| formula | symmetry | lab value | theory | result |
|---|---|---|---|---|
| RbLiCN2 | P4/nmm | - | r²SCAN+rVV10 | calculated VBM–CBM gap 3.5 eV |
| MgBe4TeSe4 | Cc | - | r²SCAN+rVV10 | mass density 4.24 g cm⁻³; decomposition energy ΔEd (compound minus competing phases) 45 meV atom⁻¹; cohesive energy 3.98 eV/atom |
| KBiSe2 | C2/c | KBiSe2 (R-3m): band gap = 1.09 eV (powder, diffuse reflectance) | G0W0 with spin-orbit coupling | calculated VBM–CBM gap 1.9 eV |
| Li2SrGeO4 | P3121 | - | r2SCAN | average volume per atom 12 Å^3/atom |